orthorhombic ordered Zr0.5Ti2.5S4 in Cmmm, uniaxially strained by -1.5% along [001] by r2SCAN => average volume per atom 17.0 Å³ per atom
C20H14S2 in P21/c, at 4 GPa by PET-OMat-S+D3(BJ) (machine-learned potential) => average volume per atom 8.3 Å³ per atom; vs observed: C20H14S2 (P21/c) at ambient pressure: volume = 10.11 Å³/atom (93 K, diffraction)
monoclinic Ga2Al2NP3 in Cm, under biaxial strain of +1% in the (100) plane by HSE06 => average volume per atom 17.8 Å³ per atom
V3Al in Pm-3n, +0.5% biaxial strain in the (001) plane by PBEsol => average volume per atom 13.3 Å³ per atom
cubic SnHg3S4 in P-43m by PET-OMAD-S+D3(BJ) (machine-learned potential) => average volume per atom 26.3 Å³ per atom
tetragonal SrAgTeBr in P4/nmm by PBEsol => average volume per atom 27.0 Å³ per atom
cubic K2NaUF6 in Fm-3m by PBEsol => average volume per atom 18.3 Å³ per atom
orthorhombic Mg5Ir6Al in Immm by r2SCAN+rVV10 => average volume per atom 14.3 Å³ per atom
Cd2BiSbO6 in R-3 by HSE06 => average volume per atom 13.7 Å³ per atom
tetragonal ZrV2N in P4/nmm by PET-OMat-S (machine-learned potential) => average volume per atom 13.2 Å³ per atom
MnFe3N4 in Pmm2 by MACE-MPA-0 (machine-learned potential) => average volume per atom 9.4 Å³ per atom
NbPd2Au in R-3m by OFR2 => average volume per atom 16.0 Å³ per atom
CsSrBi in P4/nmm, at 3 GPa by PET-OMat-S (machine-learned potential) => average volume per atom 43.7 Å³ per atom
YSeF in C2/m by SCAN+rVV10 => average volume per atom 21.0 Å³ per atom; vs observed: YSeF (Pnma): volume = 21.28 Å³/atom (diffraction)
orthorhombic Hg7O3Cl2 in Pbcm, under biaxial strain of +1% in the (001) plane by r2SCAN => average volume per atom 22.8 Å³ per atom; vs observed: unstrained Hg7O3Cl2 (Pbcm): volume = 22.02 Å³/atom (diffraction)
Mg3NbAu4 in P4/mmm by MACE-MPA-0 (machine-learned potential) => average volume per atom 17.8 Å³ per atom